First-principles data

Fe$_{2}$BiTiO$_{6}$ (R3, no. 146), (0001) plane strained biaxially by +2%, remaining dimensions unchanged | PBEsol | electronic density of states near the Fermi level (within about 0.2 eV): 0.788 states/eV per atom | spin polarization near the Fermi level: 23.33 % | max. atomic spin moment m$_s$: 3.593 Bohr magnetons | average of the two in-plane principal stresses (tension taken as positive): 7.376 GPa
MnBiSbS$_4$, two-dimensional (2D) nanosheet | PBEsol | total magnetic moment per atom: 0.71 Bohr magnetons per atom
BN (P$\bar{6}$m2), ε$_{biax}$ = -1% in the (0001) plane | rev-vdW-DF2 | theoretical E$_g$ (direct): 4.482 eV; vs observed: BN (hexagonal (h-BN), P63/mmc): smallest direct gap = 6.45 eV (film, doped, 300 K, photocurrent excitation spectroscopy)
ordered NiSe$_{0.25}$Te$_{0.75}$ (P4mm) | rev-vdW-DF2 | theoretical energy band gap: 0.00 eV
PtPd$_3$Ge$_2$Si$_2$ (Pm), shear strain of +3.38% between the [100] and [010] directions | PBEsol | electronic density of states near the Fermi level (within about 0.2 eV): 0.256 states/eV per atom | elastic strain energy: 4.489 meV/atom | tangential stress: 2.764 GPa
Pt$_2$GePb (Pmn2$_1$) | r2SCAN+rVV10 | electronic density of states near the Fermi level (within about 0.2 eV): 0.352 states/eV per atom
MgZn4O5 (I-4m2), at 7.5 GPa | PBEsol | electron effective mass: 0.19 m_e
Cd2Zn3Se4Te (Imm2), -1.5% biaxial strain in the (001) plane | revPBE | elastic strain energy: 1.974 meV/atom | average of the two in-plane principal stresses (tension taken as positive): -0.803 GPa
L12-ordered Fe$_3$Pt, ε$_{biax}$ = +2% in the (001) plane | CHGNet 0.3.0 (machine-learned potential) (remark: without LO-TO splitting) | highest-frequency Γ mode without LO–TO splitting: 115 cm⁻¹
ordered SnTeSe$_{0.5}$S$_{0.5}$ (Pm) | PBE (remark: doubtful) | lattice constant c: 6.941 Å
ilmenite ZnSnO$_3$ | PBE | density ρ: 6.482 g/cm3 | ⟨d$_{NN}$⟩: 2.053 Å | cell length a: 5.371 Å | lattice constant c: 14.28 Å | minimum distance from Sn to any other atom: 2.068 Å; vs observed: a = 5.284, c = 14.091 Å (powder, X-ray diffraction)
tetragonal HfO$_2$, 9 GPa | LDA | theoretical energy band gap: 4.41 eV; vs observed: HfO2 (phase not stated) at ambient pressure: band gap = 5.68 eV (approximate value)
WSe$_3$ (tungsten selenide) (P4/ncc), ε$_{biax}$ = -1.5% in the (001) plane | r2SCAN+rVV10 | electron effective mass: 0.31 m_e
zinc-blende ZnS | PBEsol | volume per atom: 19.1 A^3/atom; vs observed: volume = 20.51 Å³/atom (diffraction)
Pb2ZrTiO6 (P4/mmm) | r2SCAN | volume per atom: 13.3 A^3/atom
Mn2P2O7 (P21/c), +0.8% biaxial strain in the (001) plane | HSE06 (remark: not the ground state) | max. atomic spin moment m$_s$: 4.607 Bohr magnetons